{"compound": "Hf2NbSe2Te4", "space_group": "P3m1", "method": "MN12-SX", "density of electronic states g(E) within roughly 0.2 eV on either side of the Fermi level [states/eV per atom]": 0.261}
{"compound": "BaAg2AlSe4", "space_group": "I222", "method": "HSEsol", "density of electronic states g(E) within roughly 0.2 eV on either side of the Fermi level [states/eV per atom]": 0.269}
{"compound": "BaMoH6", "space_group": "R-3m", "method": "r²SCAN", "remark": "doubtful: it relaxed to a cell whose proportions differ from the given one's by over 8%", "density of electronic states g(E) within roughly 0.2 eV on either side of the Fermi level [states/eV per atom]": 0.170, "spin polarization near the Fermi level [%]": 8.54, "largest on-site spin moment [Bohr magnetons]": 2.207}
{"compound": "Ba2PtFeZn6", "space_group": "Fm-3m", "method": "PBEsol", "density of electronic states g(E) within roughly 0.2 eV on either side of the Fermi level [states/eV per atom]": 0.524}
{"compound": "Sn2Te", "space_group": "P63/mmc", "method": "BLYP", "remark": "doubtful", "density of electronic states g(E) within roughly 0.2 eV on either side of the Fermi level [states/eV per atom]": 0.691}
{"compound": "Pt2In", "space_group": "P63/mmc", "system": "under an applied pressure of 5 GPa", "method": "HSE06", "density of electronic states g(E) within roughly 0.2 eV on either side of the Fermi level [states/eV per atom]": 0.198}
{"compound": "CoPtCu5", "space_group": "R3m", "system": "under biaxial strain of +2.4% in the (0001) plane, other dimensions fixed", "method": "PBEsol", "density of electronic states g(E) within roughly 0.2 eV on either side of the Fermi level [states/eV per atom]": 0.559, "spin polarization near the Fermi level [%]": -37.67, "largest on-site spin moment [Bohr magnetons]": 1.667, "mean in-plane normal stress in the tension-positive convention [GPa]": 9.798}
{"compound": "In2Al2NAs3", "space_group": "Amm2", "system": "shear strain of +2.25% between the [100] and [001] directions", "method": "r2SCAN-L", "remark": "doubtful: the average over energy may be far from the value at the Fermi level itself, and can even change the other way", "density of electronic states g(E) within roughly 0.2 eV on either side of the Fermi level [states/eV per atom]": 0.124}
{"compound": "V2AuAl", "space_group": "I4/mmm", "system": "on the lattice of Ta2AuAl", "method": "rSCAN", "density of electronic states g(E) within roughly 0.2 eV on either side of the Fermi level [states/eV per atom]": 0.903, "average Fermi velocity [10⁵ m/s]": 2.754}
{"compound": "FeRh3Al2", "space_group": "P4/mmm", "method": "rSCAN", "density of electronic states g(E) within roughly 0.2 eV on either side of the Fermi level [states/eV per atom]": 0.351, "spin polarization near the Fermi level [%]": -41.44, "largest on-site spin moment [Bohr magnetons]": 3.516}
{"compound": "body-centered cubic V", "system": "+2.25% uniaxial strain parallel to [111]", "method": "LDA", "density of electronic states g(E) within roughly 0.2 eV on either side of the Fermi level [states/eV per atom]": 1.721, "average Fermi velocity [10⁵ m/s]": 4.095, "strain energy E_s [meV per atom]": 0.912, "uniaxial tensile stress (negative in compression) [GPa]": 1.361}
{"compound": "Ba2Au4Zn3Ga", "space_group": "P-4m2", "system": "biaxially strained by +1.5% in the (001) plane", "method": "r²SCAN", "density of electronic states g(E) within roughly 0.2 eV on either side of the Fermi level [states/eV per atom]": 0.381, "mean in-plane normal stress in the tension-positive convention [GPa]": 0.942}
{"compound": "NiCu6", "space_group": "R-3", "method": "optB88-vdW", "density of electronic states g(E) within roughly 0.2 eV on either side of the Fermi level [states/eV per atom]": 0.367}
{"compound": "ordered SrPtSi0.5Ge2.5", "space_group": "Amm2", "method": "PBEsol", "density of electronic states g(E) within roughly 0.2 eV on either side of the Fermi level [states/eV per atom]": 0.316}
{"compound": "Gd2MoO2", "space_group": "I4/mmm", "system": "+2% uniaxial strain parallel to [001]", "method": "r2SCAN-L", "density of electronic states g(E) within roughly 0.2 eV on either side of the Fermi level [states/eV per atom]": 0.501, "spin polarization near the Fermi level [%]": -67.25, "largest on-site spin moment [Bohr magnetons]": 6.754}
{"compound": "NbIr2Al", "space_group": "Fm-3m", "method": "LDA", "density of electronic states g(E) within roughly 0.2 eV on either side of the Fermi level [states/eV per atom]": 1.412, "average Fermi velocity [10⁵ m/s]": 2.331}
{"compound": "Mn3Ge", "space_group": "P63/mmc", "system": "under an applied pressure of 12 GPa", "expt.": "Mn3Ge (hexagonal, breathing kagome, P63/mmc) at ambient pressure: ordered moment = 2.2 μB (for Mn, 10 K, polarized neutron diffraction)", "method": "PBEsol", "density of electronic states g(E) within roughly 0.2 eV on either side of the Fermi level [states/eV per atom]": 1.312, "spin polarization near the Fermi level [%]": 54.49, "largest on-site spin moment [Bohr magnetons]": 1.333}
{"compound": "Ta2Cr", "space_group": "I4/mmm", "system": "-0.5% uniaxial strain parallel to [110]", "method": "r²SCAN", "density of electronic states g(E) within roughly 0.2 eV on either side of the Fermi level [states/eV per atom]": 1.115, "average Fermi velocity [10⁵ m/s]": 3.817, "strain energy E_s [meV per atom]": 0.096, "uniaxial tensile stress (negative in compression) [GPa]": -0.345}
{"compound": "Ti5FeZn4", "space_group": "P4/mmm", "system": "lattice fixed to that of Zr5FeZn4", "method": "PBEsol", "density of electronic states g(E) within roughly 0.2 eV on either side of the Fermi level [states/eV per atom]": 0.781, "spin polarization near the Fermi level [%]": 3.96, "largest on-site spin moment [Bohr magnetons]": 1.591, "magnetocrystalline anisotropy energy (positive for an easy axis) [meV per atom]": 0.001, "E_MCA/V (easy axis positive) [MJ/m³]": 0.011, "orbital magnetic moment of the most magnetic element [Bohr magnetons]": 0.036}
{"compound": "CuAg6Sb2", "space_group": "P-62m", "method": "AM05", "remark": "doubtful: the k-mesh, or the interpolation on it, may be too coarse", "density of electronic states g(E) within roughly 0.2 eV on either side of the Fermi level [states/eV per atom]": 0.310}
{"compound": "YB6", "space_group": "Pm-3m", "system": "biaxially strained by +1% in the (110) plane", "method": "vdW-DF-cx", "density of electronic states g(E) within roughly 0.2 eV on either side of the Fermi level [states/eV per atom]": 0.124}
{"compound": "VMo3Au2", "space_group": "P1", "method": "HSE06", "density of electronic states g(E) within roughly 0.2 eV on either side of the Fermi level [states/eV per atom]": 0.499}
{"compound": "FeCo2Ni", "space_group": "P4/mmm", "system": "lattice fixed to that of WCo2Ni", "method": "PBEsol+SOC", "density of electronic states g(E) within roughly 0.2 eV on either side of the Fermi level [states/eV per atom]": 0.981, "largest on-site spin moment [Bohr magnetons]": 2.670, "max. abs. orbital moment on a single atom [Bohr magnetons]": 0.082}
{"compound": "Mn2Co4AlGe", "space_group": "P4/mmm", "system": "+3% uniaxial strain along [001]", "method": "LDA", "density of electronic states g(E) within roughly 0.2 eV on either side of the Fermi level [states/eV per atom]": 0.442, "spin polarization near the Fermi level [%]": 89.44, "largest on-site spin moment [Bohr magnetons]": 2.743}